Benchmark for Li2CO3 (C2/c)

Highest zone-center phonon (calculated without LO-TO splitting)
- calculated, GGA-PBE: 1451 cm⁻¹
- lab: 1468 cm⁻¹ (powder, ATR infrared spectroscopy)

Volume
- calculated, GGA-PBE: 9.042 Å³/atom
- calculated, PET-OMat-S (machine-learned potential): 9.06 Å³/atom
- lab: 9.73 Å³/atom (diffraction)
- lab: 9.74 Å³/atom (diffraction)
- lab: 9.74 Å³/atom (diffraction)

Density
- calculated, GGA-PBE: 2.261 g/cm³
- lab: 2.1 g/cm³ (zabuyelite, single crystal, calculated from X-ray cell)
- lab: 2.11 g/cm³ (monoclinic, 298 K)
- lab: 2.111 g/cm³ (monoclinic)
- lab: 2.09 g/cm³ (zabuyelite, single crystal, 289 K, heavy liquid)

Band gap
- calculated, GGA-PBE: 4.88 eV
- calculated, HSE06: 6.94 eV
- calculated, r2SCAN+D3(BJ): 5.55 eV
- lab: 7.5 eV (optical gap, roughly, between 7.1 and 7.6 eV by the onset's assumed shape, at 295 K, by reflection electron energy loss spectroscopy)